At the r2SCAN+rVV10 level, CaSb2Te4 (space group R-3m) shows a lattice contribution to the thermal conductivity along a at 300 K (Boltzmann transport, r2SCAN functional) of 2.68 W/(m K), a lattice thermal conductivity along the b axis at 300 K (BTE, r2SCAN) of 2.68 W/(m K), a κL,c(300 K) from DFT (r2SCAN) + phonon BTE of 0.87 W/(m K), a Λ50 at 300 K (phonon BTE, r2SCAN) of 18.6 nm, an isotope-pure κph at T = 300 K, averaged over directions (BTE, r2SCAN) of 2.09 W/(m K) and a four-phonon contribution to the total scattering rate of heat-carrying phonons at 300 K (BTE, r2SCAN) of 10.4 %.

At the DFT-r2SCAN level, MgInGaTe4 (space group I-4) shows a lattice contribution to the thermal conductivity along a at 300 K (Boltzmann transport, r2SCAN functional) of 3.53 W/(m K), a lattice thermal conductivity along the b axis at 300 K (BTE, r2SCAN) of 3.53 W/(m K), a κL,c(300 K) from DFT (r2SCAN) + phonon BTE of 3.91 W/(m K), a Λ50 at 300 K (phonon BTE, r2SCAN) of 80.5 nm, an isotope-pure κph at T = 300 K, averaged over directions (BTE, r2SCAN) of 3.72 W/(m K) and a four-phonon contribution to the total scattering rate of heat-carrying phonons at 300 K (BTE, r2SCAN) of 9.0 %.

At the DFT-r2SCAN level, Li2VF6 (space group P42/mnm) (remark: without scattering by spins) shows a lattice contribution to the thermal conductivity along a at 300 K (Boltzmann transport, r2SCAN functional) of 2.90 W/(m K), a lattice thermal conductivity along the b axis at 300 K (BTE, r2SCAN) of 2.90 W/(m K), a κL,c(300 K) from DFT (r2SCAN) + phonon BTE of 2.32 W/(m K), an isotope-pure κph at T = 300 K, averaged over directions (BTE, r2SCAN) of 2.71 W/(m K) and a largest principal value of the r2SCAN BTE lattice thermal conductivity tensor at 300 K of 2.90 W/(m K).

At the DFT-r2SCAN level, Zn2PN3 (space group Cmc21) shows a lattice contribution to the thermal conductivity along a at 300 K (Boltzmann transport, r2SCAN functional) of 29.54 W/(m K), a lattice thermal conductivity along the b axis at 300 K (BTE, r2SCAN) of 26.75 W/(m K), a κL,c(300 K) from DFT (r2SCAN) + phonon BTE of 33.59 W/(m K), a Λ50 at 300 K (phonon BTE, r2SCAN) of 327.9 nm, an isotope-pure κph at T = 300 K, averaged over directions (BTE, r2SCAN) of 31.36 W/(m K) and a four-phonon contribution to the total scattering rate of heat-carrying phonons at 300 K (BTE, r2SCAN) of 6.0 %.

According to DFT-r2SCAN, BiScO4 (space group P2/c) has a lattice contribution to the thermal conductivity along a at 300 K (Boltzmann transport, r2SCAN functional) of 11.57 W/(m K), a lattice thermal conductivity along the b axis at 300 K (BTE, r2SCAN) of 10.10 W/(m K), a κL,c(300 K) from DFT (r2SCAN) + phonon BTE of 12.38 W/(m K), a Λ50 at 300 K (phonon BTE, r2SCAN) of 82.6 nm, an isotope-pure κph at T = 300 K, averaged over directions (BTE, r2SCAN) of 11.36 W/(m K) and a four-phonon contribution to the total scattering rate of heat-carrying phonons at 300 K (BTE, r2SCAN) of 3.0 %.

At the DFT-r2SCAN level, Zn2Al2O5 (space group R3m) shows a lattice contribution to the thermal conductivity along a at 300 K (Boltzmann transport, r2SCAN functional) of 18.14 W/(m K), a lattice thermal conductivity along the b axis at 300 K (BTE, r2SCAN) of 18.14 W/(m K), a κL,c(300 K) from DFT (r2SCAN) + phonon BTE of 11.00 W/(m K), a Λ50 at 300 K (phonon BTE, r2SCAN) of 31.5 nm, an isotope-pure κph at T = 300 K, averaged over directions (BTE, r2SCAN) of 16.40 W/(m K) and a four-phonon contribution to the total scattering rate of heat-carrying phonons at 300 K (BTE, r2SCAN) of 6.7 %.

According to DFT-r2SCAN, TiNb3O6 (space group R-3) has a lattice contribution to the thermal conductivity along a at 300 K (Boltzmann transport, r2SCAN functional) of 10.98 W/(m K), a lattice thermal conductivity along the b axis at 300 K (BTE, r2SCAN) of 10.98 W/(m K), a κL,c(300 K) from DFT (r2SCAN) + phonon BTE of 13.02 W/(m K), a Λ50 at 300 K (phonon BTE, r2SCAN) of 104.6 nm, an isotope-pure κph at T = 300 K, averaged over directions (BTE, r2SCAN) of 11.67 W/(m K) and a four-phonon contribution to the total scattering rate of heat-carrying phonons at 300 K (BTE, r2SCAN) of 2.6 %.

At the DFT-r2SCAN level, Ac6NpO12 (space group R-3) (remark: without scattering by spins) shows a lattice contribution to the thermal conductivity along a at 300 K (Boltzmann transport, r2SCAN functional) of 4.14 W/(m K), a lattice thermal conductivity along the b axis at 300 K (BTE, r2SCAN) of 4.14 W/(m K), a κL,c(300 K) from DFT (r2SCAN) + phonon BTE of 4.71 W/(m K), an isotope-pure κph at T = 300 K, averaged over directions (BTE, r2SCAN) of 4.33 W/(m K) and a largest principal value of the r2SCAN BTE lattice thermal conductivity tensor at 300 K of 4.71 W/(m K).

According to r2SCAN+rVV10, Sr4SbI5 (space group C2/m) has a lattice contribution to the thermal conductivity along a at 300 K (Boltzmann transport, r2SCAN functional) of 0.68 W/(m K), a lattice thermal conductivity along the b axis at 300 K (BTE, r2SCAN) of 1.25 W/(m K), a κL,c(300 K) from DFT (r2SCAN) + phonon BTE of 0.60 W/(m K), a Λ50 at 300 K (phonon BTE, r2SCAN) of 8.0 nm, an isotope-pure κph at T = 300 K, averaged over directions (BTE, r2SCAN) of 0.83 W/(m K) and a four-phonon contribution to the total scattering rate of heat-carrying phonons at 300 K (BTE, r2SCAN) of 21.1 %.

According to r2SCAN+rVV10, alpha-GeSe (space group Pnma) has a lattice contribution to the thermal conductivity along a at 300 K (Boltzmann transport, r2SCAN functional) of 1.40 W/(m K), a lattice thermal conductivity along the b axis at 300 K (BTE, r2SCAN) of 9.00 W/(m K), a κL,c(300 K) from DFT (r2SCAN) + phonon BTE of 3.64 W/(m K), a Λ50 at 300 K (phonon BTE, r2SCAN) of 23.9 nm, an isotope-pure κph at T = 300 K, averaged over directions (BTE, r2SCAN) of 4.93 W/(m K) and a four-phonon contribution to the total scattering rate of heat-carrying phonons at 300 K (BTE, r2SCAN) of 12.0 %. Experiment gives GeSe (Pnma) a thermal conductivity of 1.8 W/(m K) (polycrystal, 300 K) and a thermal conductivity of 2.5 W/(m K) (300 K).

According to DFT-r2SCAN, α-samarium(III) sulfide has a lattice contribution to the thermal conductivity along a at 300 K (Boltzmann transport, r2SCAN functional) of 2.32 W/(m K), a lattice thermal conductivity along the b axis at 300 K (BTE, r2SCAN) of 4.03 W/(m K), a κL,c(300 K) from DFT (r2SCAN) + phonon BTE of 1.86 W/(m K), a Λ50 at 300 K (phonon BTE, r2SCAN) of 27.1 nm, an isotope-pure κph at T = 300 K, averaged over directions (BTE, r2SCAN) of 2.78 W/(m K) and a four-phonon contribution to the total scattering rate of heat-carrying phonons at 300 K (BTE, r2SCAN) of 5.4 %.

According to r2SCAN+rVV10, Al4Sb3P (space group I-42m) has a lattice contribution to the thermal conductivity along a at 300 K (Boltzmann transport, r2SCAN functional) of 36.95 W/(m K), a lattice thermal conductivity along the b axis at 300 K (BTE, r2SCAN) of 36.95 W/(m K), a κL,c(300 K) from DFT (r2SCAN) + phonon BTE of 31.12 W/(m K), a Λ50 at 300 K (phonon BTE, r2SCAN) of 484.0 nm, an isotope-pure κph at T = 300 K, averaged over directions (BTE, r2SCAN) of 36.07 W/(m K) and a four-phonon contribution to the total scattering rate of heat-carrying phonons at 300 K (BTE, r2SCAN) of 13.0 %.

According to DFT-r2SCAN, sodium orthoniobate (space group C2/m) has a lattice contribution to the thermal conductivity along a at 300 K (Boltzmann transport, r2SCAN functional) of 2.21 W/(m K), a lattice thermal conductivity along the b axis at 300 K (BTE, r2SCAN) of 1.70 W/(m K), a κL,c(300 K) from DFT (r2SCAN) + phonon BTE of 2.23 W/(m K), a Λ50 at 300 K (phonon BTE, r2SCAN) of 15.4 nm, an isotope-pure κph at T = 300 K, averaged over directions (BTE, r2SCAN) of 2.03 W/(m K) and a four-phonon contribution to the total scattering rate of heat-carrying phonons at 300 K (BTE, r2SCAN) of 16.4 %.

According to DFT-r2SCAN, AgTe2 (space group Pa-3) (remark: without scattering by electrons; metallic, and in good metals electrons carry most of the heat; the lattice part leaves out scattering by electrons, so may be too high) has a lattice contribution to the thermal conductivity along a at 300 K (Boltzmann transport, r2SCAN functional) of 0.72 W/(m K), a lattice thermal conductivity along the b axis at 300 K (BTE, r2SCAN) of 0.72 W/(m K), a κL,c(300 K) from DFT (r2SCAN) + phonon BTE of 0.72 W/(m K), an isotope-pure κph at T = 300 K, averaged over directions (BTE, r2SCAN) of 0.72 W/(m K) and a largest principal value of the r2SCAN BTE lattice thermal conductivity tensor at 300 K of 0.72 W/(m K).

At the r2SCAN+rVV10 level, W3MoSe8 (space group P-6m2) shows a lattice contribution to the thermal conductivity along a at 300 K (Boltzmann transport, r2SCAN functional) of 53.93 W/(m K), a lattice thermal conductivity along the b axis at 300 K (BTE, r2SCAN) of 53.93 W/(m K), a κL,c(300 K) from DFT (r2SCAN) + phonon BTE of 1.40 W/(m K), a Λ50 at 300 K (phonon BTE, r2SCAN) of 141.2 nm, an isotope-pure κph at T = 300 K, averaged over directions (BTE, r2SCAN) of 39.53 W/(m K) and a four-phonon contribution to the total scattering rate of heat-carrying phonons at 300 K (BTE, r2SCAN) of 2.1 %.

At the DFT-r2SCAN level, Ca6ZrS8 (space group Fm-3m) shows a lattice contribution to the thermal conductivity along a at 300 K (Boltzmann transport, r2SCAN functional) of 5.92 W/(m K), a lattice thermal conductivity along the b axis at 300 K (BTE, r2SCAN) of 5.92 W/(m K), a κL,c(300 K) from DFT (r2SCAN) + phonon BTE of 5.92 W/(m K), a Λ50 at 300 K (phonon BTE, r2SCAN) of 33.9 nm, an isotope-pure κph at T = 300 K, averaged over directions (BTE, r2SCAN) of 6.03 W/(m K) and a four-phonon contribution to the total scattering rate of heat-carrying phonons at 300 K (BTE, r2SCAN) of 7.0 %.